When In3Ga3Al4P6As4 in Cm is calculated with r2SCAN meta-GGA, the volume is 22.8 Å³/atom.
We ran DFT (PBEsol) on intermetallic Nb<sub>3</sub>WFe<sub>2</sub> in P4/mmm (magnetic moments reversed on every other (110) plane) and found that its volume is 14.8 Å³/atom.
As measured, BaAg2Ge2 (I4/mmm) has a volume of 22.42 Å³/atom (diffraction). We ran DFT (PBEsol) on BaAg<sub>2</sub>Ge<sub>2</sub> (barium silver germanide) in I4/mmm and found that its volume is 22.1 Å³/atom.
We ran DFT (PBEsol) on intermetallic Sc<sub>3</sub>HfCo<sub>4</sub> in Pmmm (magnetic moments reversed on every other (100) plane) and found that its volume is 14.7 Å³/atom.
We ran optB88-vdW on half-Heusler YNiBi (+1% (001) biaxial strain) and found that its volume is 23.0 Å³/atom.
We ran MEAM (force field) on intermetallic Mn<sub>3</sub>Fe in P6<sub>3</sub>/mmc and found that its volume is 12.2 Å³/atom.
Measurements on TiCo3 (Pm-3m) find a volume of 11.38 Å³/atom (diffraction). When L12 TiCo<sub>3</sub> is calculated with PET-OMat-S (machine-learned potential), the volume is 11.4 Å³/atom.
When intermetallic Sc<sub>2</sub>Fe<sub>17</sub> in R-3m is calculated with MACE-MPA-0 (machine-learned potential), the volume is 13.0 Å³/atom.